## Ga8As7Sb in P-4m2
hybrid DFT (HSE06) results
theoretical bandgap energy: 1.13 eV

## Al₂In₂N₃P in Cm, no. 8
hybrid DFT (HSE06) results
theoretical bandgap energy: 0.59 eV

## Ga₂InPdLa in F222, no. 22
DFT-LDA results
theoretical bandgap energy: 0.00 eV

## RbAsCl2F2 in C2
DD-RSH-CAM results
theoretical bandgap energy: 7.82 eV

## SbRh₃ in Pm-3m, no. 221
HISS results
theoretical bandgap energy: 0.00 eV

## ordered CdS₀.₂Se₀.₆Te₀.₂ in R3m, no. 160, -2.4% axial strain in the [11-20] direction
hybrid DFT (HSE06) results
theoretical bandgap energy: 0.66 eV

## ordered Ga₀.₆Al₀.₄P₀.₈Sb₀.₂ in R3m, no. 160
hybrid DFT (HSE06) results
theoretical bandgap energy: 0.65 eV

## ordered Cd₀.₅Zn₀.₅SnO₃ in R3, no. 146, cell parameters taken from CoZnSn₂O₆
BEEF-vdW results
theoretical bandgap energy: 1.49 eV

## CuPSe in Pnma, on the lattice of CuPS
HSE12s results
theoretical bandgap energy: 0.00 eV

## AlCuMo in Imma, no. 74
DFT (PBEsol) results
theoretical bandgap energy: 0.00 eV

## chalcopyrite AlAgS₂ in I-42d, no. 122
vdW-DF-C09 results
theoretical bandgap energy: 2.07 eV
lab value: band gap 3.13 eV (chalcopyrite)

## BiFe₂SbO₈ in Immm, no. 71
hybrid DFT (HSE06) results
theoretical bandgap energy: 2.07 eV

## Pt₂Te in P6₃/mmc, no. 194, +4.5% strain along [1-100], no Poisson relaxation
vdW-DF-cx results
theoretical bandgap energy: 0.00 eV

## GaIn₂P₂Sb in I-4m2, no. 119, 1 GPa
evGW0@r2SCAN results
theoretical bandgap energy: 0.94 eV

## ZrBaP₂ in R-3m, no. 166
DFT-LDA results
theoretical bandgap energy: 0.00 eV

## InTaF6 in R-3m
hybrid DFT (HSE06) results
theoretical bandgap energy: 4.82 eV

## Mg₂PN₃ in Cmc2₁, no. 36
DFT (r2SCAN) results
theoretical bandgap energy: 4.36 eV
lab value: optical gap 5.0 eV (at an unstated temperature, by diffuse reflectance spectroscopy)

## BaY2O4 in Fd-3m, +2.25% biaxial strain in the (110) plane
vdW-DF-cx results
theoretical bandgap energy: 3.31 eV

## Zn₄Co₃Rh in P4/mmm, no. 123, cell parameters taken from RhPt₃Zn₄
PBEsol+SOC results
theoretical bandgap energy: 0.00 eV

## Ce₂O₂Se in P-3m1, no. 164, cell parameters taken from Yb₂O₂Se
DFT (PBEsol) results
theoretical bandgap energy: 0.00 eV

## Ni₂LaMgSb₂ in P-3m1, no. 164, cell parameters taken from MgLaNi₂As₂
DFT-LDA results
theoretical bandgap energy: 0.00 eV

## Co₃NbTi₄ in P4/mmm, no. 123
PBEsol+SOC results
theoretical bandgap energy: 0.00 eV

## CaBa₃N₂O in P4/mmm, no. 123
hybrid DFT (HSE06) results
theoretical bandgap energy: 0.00 eV

## Zr₂HfS₂Se₄ in P3m1, no. 156
PBE0 results
theoretical bandgap energy: 1.62 eV

## NaLiSn2F6 in R3
hybrid DFT (HSE06) results
theoretical bandgap energy: 5.13 eV

## AgCaSeBr in R-3m, no. 166, cell parameters taken from CaAgSeI
r2SCAN+D3(BJ) results
theoretical bandgap energy: 2.12 eV

## SrClI in Pnma
evGW0@PBEsol results
theoretical bandgap energy: 5.50 eV

## gamma-TeO₂, -3.6% axial strain in the [100] direction
hybrid DFT (HSE06) results
theoretical bandgap energy: 4.23 eV
lab value: unstrained TeO2 (α, P41212): optical gap 3.75 eV

## Ir6Zn3Al2Ga in Immm, +2.4% shear strain between [001] and [010]
r2SCAN+SOC results
theoretical bandgap energy: 0.00 eV

## Al₃CoSc₃Ge₂ in P-62m, no. 189
hybrid DFT (HSE06) results
theoretical bandgap energy: 0.00 eV

## ZnSn₄Te₅ in I4, no. 79
HISS results
theoretical bandgap energy: 0.00 eV

## defect chalcopyrite Ga₂CdSe₄ in I-4, no. 82
hybrid DFT (HSE06) results
theoretical bandgap energy: 2.40 eV
lab value: band gap 2.43 eV